Simulation summary

rigid-ion Morse (force field) run on MgZn2O3 (P3m1), at p = 2 GPa finished: volume = 11.6 Å³/atom
PET-OMAD-S+D3(BJ) (machine-learned potential) run on Hf2Si3C5 (P3m1), +3% biaxial strain in the (11-20) plane finished: volume = 12.8 Å³/atom
r²SCAN+rVV10 run on CdZnS2 (P-3m1) finished: volume = 21.8 Å³/atom
PBEsol run on GeZr3O8 (R-3m) finished: volume = 10.4 Å³/atom [experimental value: GeZr3O8 (I-42m): volume = 10.91 Å³/atom (diffraction)]
PBEsol run on Mg3Zn2S5 (I4/mmm) finished: volume = 16.8 Å³/atom
PBE run on GaN (P6_3/mmc), P63/mmc symmetry prior to optimization finished: volume = 11.7 Å³/atom [experimental value: GaN (P63mc): volume = 11.52 Å³/atom (diffraction)]
PET-OMAD-S (machine-learned potential) run on Li2Mg3As2Se (P4/mmm) finished: volume = 18.5 Å³/atom
PBE run on W (Im-3m), -1.5% biaxial strain in the (001) plane finished: volume = 15.8 Å³/atom [experimental value: unstrained W (Im-3m): volume = 15.85 Å³/atom (298 K, diffraction)]
PBEsol run on CdHgSe2 (P-4m2), -4.5% biaxial strain in the (001) plane finished: volume = 27.7 Å³/atom
PBE run on wurtzite MgTe (P63mc), -0.75% biaxial strain in the (0001) plane finished: volume = 34.2 Å³/atom [experimental value: unstrained MgTe (P63mc): volume = 33.00 Å³/atom (diffraction)]
PET-OMAD-S+D3(BJ) (machine-learned potential) run on Mg3PAs (Cmme), ε_[001] = -1.2%, uniaxial finished: volume = 21.3 Å³/atom
PBEsol run on MnP-type NiSi (Pnma), +1% biaxial strain in the (001) plane finished: volume = 11.9 Å³/atom [experimental value: unstrained NiSi (Pnma): volume = 12.10 Å³/atom (diffraction)]
PBE run on rutile WO2 finished: volume = 11.3 Å³/atom [experimental value: WO2 (P21/c): volume = 11.09 Å³/atom (diffraction)]
PBE run on Co2NBr (P3m1) (remark: doubtful) finished: volume = 14.5 Å³/atom
PBEsol run on Li2Br3 (R-3c) finished: volume = 22.5 Å³/atom
PBE+D3(BJ) run on Ga2Se2Te (R-3m) finished: volume = 23.1 Å³/atom [experimental value: Ga2Se2Te (I41md): volume = 28.26 Å³/atom (diffraction)]